Simulation summary

Experiment gives ZnF2 (P42/mnm) a formation enthalpy of -764.4 kJ/mol, or -2.641 eV/atom (298 K, fluorine bomb calorimetry). BEEF-vdW predicts that rutile-type ZnF2 has an E_form of -2.4 eV atom⁻¹.
In experiments on Tm2S3 (cubic), the band gap is 2.43 eV. B3LYP gives Tm2S3 in Ia-3, #206 (remark: 4f levels left out) a computed energy band gap of 3.7 eV.
an optimally tuned hybrid with spin-orbit coupling gives KAg2SbS4 in I-42m, #121 (at the r2SCAN+rVV10 geometry) a computed Eg^dir of 2.51 eV.
In experiments on NaInO2 (R-3m), the band gap is 3.9 eV (powder). B3LYP gives NaInO2 in R-3m (on the r2SCAN structure) a computed Eg^dir of 4.00 eV.
r2SCAN+rVV10 predicts that LBO (LiB3O5) in Pna2_1, #33 has a cohesive energy per atom of 6.48 eV atom⁻¹.
r2SCANh predicts that BaGa2Ge2O8 in P2_1/c, #14 has a computed energy band gap of 5.1 eV.
RPBE predicts that KIn(TeO3)2 in Pnma, #62 has an E_form of -1.2 eV atom⁻¹.
Experiment gives CeOs4P12 (Im-3) a bulk modulus of 150 GPa (filled skutterudite, LaFe4P12 type, x-ray diffraction). vdW-DF-cx gives CeOs4P12 in Im-3, #204 an incompressibility of 186 GPa.
As measured, Cu2O(SO4) (C2/m) has an ordered moment of 0.86 μB (monoclinic dolerophanite, for Cu, 1.5 K, neutron powder diffraction). AM05 gives dolerophanite (Cu2O(SO4)) a spin moment per Cu atom of 0.45 μB.
In experiments on OsB2 (Pmmn), a = 2.872, b = 4.684, c = 4.096 Å (diffraction, on the paper's own axes). optB86b-vdW gives orthorhombic OsB2 a cell parameter a of 2.879 Å, a b-axis lattice constant of 4.692 Å and a cell parameter along the c axis of 4.089 Å.
Experimentally, Mg4Ta2O9 (P-3c1) has a = 5.161, c = 14.043 Å. B3LYP gives corundum-type Mg4Ta2O9 a cell parameter a of 5.184 Å and a cell parameter along the c axis of 14.155 Å.
Measurements on TlSe (I4/mcm) find a formation enthalpy of -61.1 kJ/mol (tetragonal, 298 K). r2SCAN-L predicts that tetragonal TlSe has an E_form of -0.4 eV atom⁻¹.